Q: What does DFT-PBE give for a neutral H interstitial in MgTe (F-43m) (32-atom cell)?
A: The calculated largest energy gap near the Fermi level is 2.303 eV and the calculated occupied-unoccupied gap is 0.000 eV.
In the lab, undoped MgTe (F-43m) shows a band gap of 3.5 eV (quoted in the Experimental column of Table 1).